We ran MACE-MPA-0 (machine-learned potential) on cubic perovskite PbSnO3 (space group Pm-3m) and found that its average volume per atom is 14.0 Å3/atom. In experiments on PbSnO3 (Fd-3m), the volume is 15.39 Å³/atom (diffraction).
We ran PET-MAD-S 1.6 (machine-learned potential) on SrAuSeF (space group P4/nmm) and found that its average volume per atom is 20.2 Å3/atom.
We ran HSE06 on LuNi4Ga2Al (space group R-3m) and found that its average volume per atom is 13.9 Å3/atom.
We ran PBEsol on wurtzite-stannite Ag2HgSnSe4 and found that its average volume per atom is 27.4 Å3/atom. When it is measured, the volume is 27.13 Å³/atom (diffraction).